Simulation summary

Measurements on Cr (Im-3m) find an ordered moment of 0.4 μB (for Cr, neutron diffraction).
Task: estimate the DFT-r2SCAN result for bcc Cr.
Answer: spin moment of Cr 2.51 μB

Measurements on ZrSe3 (P21/m) find an optical gap of 1.2 eV (ZrSe3 type, optical absorption).
Task: estimate the G0W0 from PBE result for ZrSe₃ (P2₁/m) (structure from r2SCAN with the rVV10 vdW correction).
Answer: computed band gap 1.05 eV

In the lab, Sb2Se3 (Pnma) shows a highest zone-centre phonon of 213 cm⁻¹ (at 300 K, by Raman spectroscopy, on a single crystal).
Q: What does rev-vdW-DF2 give for antimonselite (Sb₂Se₃) (remark: without LO-TO splitting)?
A: The highest zone-center phonon frequency is 212 cm⁻¹.

Task: estimate the LAK result for CrOCl (Pmmn).
Answer: elastic constant C33 54.3 GPa, elastic constant C44 17.3 GPa and elastic constant C66 64.9 GPa

When Er2CdS4 (Fd-3m) is measured, the band gap is 1.8 eV (spinel).
Task: estimate the G0W0 from PBE result for Er2CdS4 (Fd-3m) (on the r2SCAN structure) (remark: 4f levels left out).
Answer: computed band gap 2.42 eV

Q: What does SCAN give for AgBiP₂S₆ (P1̄)?
A: The formation energy is -0.32 eV per atom.

As measured, AlN (P63mc) has a refractive index of 2.2.
Q: What does r2SCAN with independent particles and G0W0's gap, at long wavelengths give for wurtzite AlN (P63mc) (on the r2SCAN structure)?
A: The refractive index is 1.94 and the birefringence is 0.0334.

Task: estimate the r2SCANh result for Th₂Se₅ (Pbcn).
Answer: computed band gap 1.56 eV